DFT results

Q: What does r²SCAN+D3(BJ) give for rhombohedral ZnSc₂O₄ [No. 160]?
A: The computed lowest direct bandgap is 3.608 eV.

Task: estimate the DD-r²SCANH result for monoclinic In₂ScGaN₄ [No. 8] ((100)-plane biaxial strain: -1%).
Answer: computed lowest direct bandgap 2.978 eV

Q: What does HSE06 hybrid DFT give for monoclinic barium bismuthate [No. 12]?
A: The computed lowest direct bandgap is 1.778 eV.

Task: estimate the HSE06 hybrid DFT result for tetragonal W₂YNaO₈ [No. 82].
Answer: computed lowest direct bandgap 5.545 eV

Task: estimate the r²SCAN+D3(BJ) result for Sb2S2Se [R-3m] (at 1.5 GPa).
Answer: computed lowest direct bandgap 0.493 eV
Experiment gives Sb2S2Se (alloy, Pnma) a band gap of 1.42 eV (film, optical transmission).

Q: What does r2SCAN meta-GGA give for Mg3ZnSe2Te2 [R3m] (on the lattice of Cd3ZnSe2Te2)?
A: The computed lowest direct bandgap is 1.769 eV.

Task: estimate the HSE06 hybrid DFT result for monoclinic GaInMg₄P₂N₈ [No. 6].
Answer: computed lowest direct bandgap 3.639 eV

Task: estimate the DFT-LDA result for rhombohedral HgCd₃Te₄ [No. 160].
Answer: computed lowest direct bandgap 0.203 eV
Experiment gives Cd0.75Hg0.25Te (alloy, F-43m) an optical gap of 1.03 eV (film, electrodeposited, annealed at 300 C, optical absorption).

Task: estimate the HSE06 hybrid DFT result for chalcopyrite copper indium sulfide ((100)-plane biaxial strain: -2%).
Answer: computed lowest direct bandgap 1.297 eV, strain energy E_s 4.098 meV/atom and mean in-plane stress σ_∥ (positive = tensile) -1.540 GPa
Experiment gives unstrained CuInS2 (tetragonal, I-42d) a band gap of 1.5 eV (direct).

Q: What does HSE03 give for orthorhombic InGaZnO₄ (IGZO) [No. 74]?
A: The computed lowest direct bandgap is 3.130 eV.
In experiments on InGaZnO4 (R-3m), the band gap is 3.27 eV (powder, optical gap).

Q: What does rev-vdW-DF2 give for tetragonal InAgCl₄ [No. 82] (external pressure of 3 GPa)?
A: The computed lowest direct bandgap is 2.298 eV.

Task: estimate the TASK result for wurtzite aluminum arsenide.
Answer: computed lowest direct bandgap 3.238 eV
As measured, AlAs (F-43m) has a smallest direct gap of 3.13 eV.

Q: What does r2SCAN meta-GGA give for trigonal Al₂InN₃ [No. 156] ((101̄0)-plane biaxial strain: +2.25%)?
A: The computed lowest direct bandgap is 1.141 eV.

Task: estimate the DD-r²SCANH result for CdMgZnSSe2 [Cc] (+1.5% uniaxial strain along [010]).
Answer: computed lowest direct bandgap 3.242 eV

Q: What does RS-DDH give for monoclinic Sn₂AgYS₄ [No. 10]?
A: The computed lowest direct bandgap is 1.265 eV.

Q: What does HSE06 hybrid DFT give for Al2PSb [Pmc21] (-0.5% biaxial strain in the (001) plane)?
A: The computed lowest direct bandgap is 1.462 eV.

Task: estimate the PBE0 result for Cs2BaCl4 [I4/mmm].
Answer: computed lowest direct bandgap 6.608 eV

Task: estimate the HSE06 hybrid DFT result for La2Y2O4TeSe [Amm2] (+2% biaxial strain in the (001) plane, other dimensions held).
Answer: computed lowest direct bandgap 2.876 eV

Task: estimate the PBE0+SOC result for tetragonal TlMgRbF₄ [No. 107] ((001)-plane biaxial strain: +1.2%).
Answer: computed lowest direct bandgap 5.878 eV

Q: What does B3PW91 give for chalcopyrite silver indium sulfide ((001)-plane biaxial strain: -1.5%)?
A: The computed lowest direct bandgap is 1.769 eV.
When unstrained AgInS2 (chalcopyrite, I-42d) is measured, the band gap is 1.9 eV (298 K, low-temperature form).

Task: estimate the HSE06 hybrid DFT result for rhombohedral SnGe₆Si [No. 160] (remark: doubtful).
Answer: computed lowest direct bandgap 0.230 eV

Q: What does HISS+SOC give for tetragonal ZnCd₂HgTe₄ [No. 82]?
A: The computed lowest direct bandgap is 1.215 eV.

Q: What does HSE06 hybrid DFT give for Al5As3Sb2 [Imm2]?
A: The computed lowest direct bandgap is 1.388 eV.

Q: What does HSE06 hybrid DFT give for orthorhombic Au₂NaCsF₈ [No. 44]?
A: The computed lowest direct bandgap is 4.708 eV.